First-principles data

- BaAu2P4 (Fddd): GGA-PBE volume 23.7 A^3/atom; vs experiment: volume 22.54 Å³/atom (293 K, diffraction)
- defect chalcopyrite CdAl2Te4 (I-4): r²SCAN volume 33.0 A^3/atom
- Cs2NbVBr6 (P-3m1): r²SCAN+rVV10 volume 31.0 A^3/atom
- KLi3PbO4 (P-1): GGA-PBE volume 12.8 A^3/atom; vs experiment: volume 12.34 Å³/atom (diffraction)
- CaO2 (Pnma): r²SCAN volume 12.5 A^3/atom
- FeTa4S8 (P63/mmc): r²SCAN volume 18.1 A^3/atom
- GdMg3 (Pm-3m): r²SCAN volume 25.8 A^3/atom; vs experiment: GdMg3 (Fm-3m): volume 24.41 Å³/atom (diffraction)
- ThScPd (Pnma): r²SCAN volume 24.1 A^3/atom
- Eu2VO4 (I4/mmm): r²SCAN+rVV10 volume 12.7 A^3/atom; vs experiment: volume 13.06 Å³/atom (diffraction)
- Cs2ThBr6 (Fm-3m): GGA-PBE volume 43.2 A^3/atom
- NbFe6Ge6 (P6/mmm): GGA-PBE volume 13.6 A^3/atom; vs experiment: volume 13.40 Å³/atom (diffraction)
- BaYCuCoO5 (P4/mmm): r²SCAN+rVV10 volume 12.3 A^3/atom
- FeCrF7 (Imma): r²SCAN+U volume 13.8 A^3/atom
- RaNiMn2O6 (P-31m): r²SCAN volume 13.7 A^3/atom
- GdScAl2 (Fm-3m): r²SCAN volume 21.4 A^3/atom
- LiScTiO4 (P2/c): r²SCAN volume 10.9 A^3/atom
- Fe2O3 (P-31c): r²SCAN+U volume 10.3 A^3/atom; vs experiment: Fe2O3 (R-3c): volume 10.04 Å³/atom (diffraction)
- Na4NiOF4 (P4/nmm): r²SCAN volume 11.2 A^3/atom
- AgInS2 (P42/m): GGA-PBE volume 36.9 A^3/atom; vs experiment: AgInS2 (R-3m): volume 19.76 Å³/atom (diffraction)
- RePS (Pmn21): r²SCAN volume 15.2 A^3/atom
- CaMn2P2 (I4/mmm): r²SCAN volume 18.3 A^3/atom
- CaCl2 (Fm-3m): HSE volume 25.3 A^3/atom; vs experiment: CaCl2 (Pnnm): volume 28.09 Å³/atom (diffraction)
- Hf2NbV3Al3 (R-3m): r²SCAN volume 16.3 A^3/atom
- Lu2SF4 (R-3m): r²SCAN+rVV10 volume 12.9 A^3/atom